Simulation summary

Formula, Symmetry, System, Functional, Remark, Result, lab value
LiCa₆LaTi₈O₂₄, "Pm, No. 6", -, DFT-r2SCAN, -, atomic volume 11 Å³/atom, -
OsPPo, "P2₁/c, No. 14", -, DFT-r2SCAN, -, total magnetic moment per atom 0.0 μ_B/atom, -
CdSnAs₂, "P2/m, No. 10", -, r2SCAN+rVV10, -, ΔH_f -0.1 eV per atom, CdSnAs2 (I-42d): formation enthalpy = -60.7 kJ/mol
(001) ZrAl₂Ge surface, "I4/mmm, No. 139", -, DFT-r2SCAN, -, surface energy σ 1.3 J m-2, -
TaMn₂, "Fd3̄m, No. 227", -, DFT-r2SCAN, -, atomic volume 14 Å³/atom, TaMn2 (P63/mmc): volume = 13.26 Å³/atom (diffraction)
Li₅InTe₃, "Cmcm, No. 63", -, DFT-HSE06, -, theoretical direct gap E_g^dir 0.58 eV; theoretical energy gap including spin-orbit interaction 0.56 eV, -
CoVO4, Cmcm, -, r2SCANh, -, theoretical electronic band gap 2.4 eV, -
(010) PbHf₇O₁₆ surface, "P1, No. 1", -, DFT-r2SCAN, may be polar, surface energy σ 1.5 J m-2, -
Mg₂GeSeBr₂Cl₂, "P3m1, No. 156", -, DFT-r2SCAN, -, mass density 3.36 g/cm^3; energy relative to the most stable decomposition products 31 meV/atom; E_coh 3.37 eV per atom, -
Mg3Al2As4, P-42m, -, DFT-r2SCAN, -, total magnetic moment per atom 0.0 μ_B/atom, -
Rb₃MnCr₄Sb₂O₁₄, "P1̄, No. 2", -, DFT-r2SCAN, with most of the surface rearranged, average surface energy γ_avg of the Wulff particle 0.62 J m-2; area fraction of the dominant facet family in the Wulff shape 46 %; Wulff shape flatness 2.18; elongation of the equilibrium morphology 1.06; ECS sphericity 0.81; 5 nm particle formation energy -1.984 eV per atom, -
Mg2SnGe5Se12, P312, -, DFT-r2SCAN, -, theoretical direct gap E_g^dir 0.88 eV; theoretical energy gap including spin-orbit interaction 0.52 eV, -
Sc₃Ti₂B₄N₃, "P6₃mc, No. 186", -, DFT-r2SCAN, -, ΔH_f -1.6 eV per atom, -
CoSn-type RhPb, -, -, DFT-r2SCAN, -, atomic volume 21 Å³/atom, volume = 20.61 Å³/atom (diffraction)
AgSb₂Te₃Cl, "P2₁/m, No. 11", -, r2SCAN+rVV10, -, mass density 6.31 g/cm^3; energy relative to the most stable decomposition products 27 meV/atom; E_coh 2.79 eV per atom, -
Au₂InTe₆, "P3̄1m, No. 162", -, DFT-r2SCAN, -, ΔH_f -0.1 eV per atom, -
Na11CuSi12O12N12, P1, -, r2SCAN+rVV10, -, total magnetic moment per atom 0.0 μ_B/atom, -
K2HgSnS4, I-42m, -, r2SCAN+rVV10, -, atomic volume 25 Å³/atom, -
MnAl2O4 spinel, Fd-3m, (331) surface, r2SCAN+U, may be polar, surface energy σ 1.9 J m-2, -
LiMg2Te2I, Cmc21, -, r2SCAN+rVV10, -, K_0 28 GPa, -
Pt₅ZnSe, "P4/mmm, No. 123", -, DFT-r2SCAN, -, K_0 182 GPa, -
Ni₂Pd₅Al₈, "R3̄m, No. 166", -, DFT-r2SCAN, -, mass density 6.81 g/cm^3; energy relative to the most stable decomposition products 64 meV/atom; E_coh 4.67 eV per atom; density of states at the Fermi level 0.36 per eV per atom, -
Sc₃RhS₆, "Fdd2, No. 43", -, r2SCAN+rVV10, -, mass density 3.62 g/cm^3; energy relative to the most stable decomposition products 118 meV/atom; E_coh 5.40 eV per atom, -
YSbSi₂As₈Te₆, "P3, No. 143", -, r2SCAN+rVV10, -, mass density 4.86 g/cm^3; energy relative to the most stable decomposition products 28 meV/atom; E_coh 3.39 eV per atom, -
MgRe₂N₄, "P2, No. 3", -, DFT-r2SCAN, -, ΔH_f -0.5 eV per atom, -
La₂Pd₂O₅, "P4₂/m, No. 84", -, DFT-r2SCAN, -, G 57 GPa; Young's modulus 151 GPa, -
CuGaAl₂As₂S₂, "P4̄m2, No. 115", -, DFT-r2SCAN, -, ΔH_f -0.7 eV per atom, -
TaV2O6, P42/mnm, -, r2SCAN+U, -, site magnetic moment (max.) 1.46 μB; magnetization 0.37 T; energy gain of the FM state over the most stable alternative spin configuration 5 meV per magnetic atom, -
BiPdTe, P3m1, -, vdW-DF-cx, -, mass density 9.72 g/cm^3; energy relative to the most stable decomposition products 46 meV/atom; density of states at the Fermi level 0.50 per eV per atom, "BiPdTe (michenerite, P213): density = 10 g/cm³ (calculated from X-ray cell)"
LiH₂AsO₄, "C2/c, No. 15", -, DFT-HSE06, -, theoretical direct gap E_g^dir 5.74 eV, -
PtMo₂O₈, "Pnnm, No. 58", -, HSEsol, -, total magnetic moment per atom 0.0 μ_B/atom, -
LuAsO₄, "Cmcm, No. 63", -, DFT-r2SCAN, -, K_0 76 GPa, -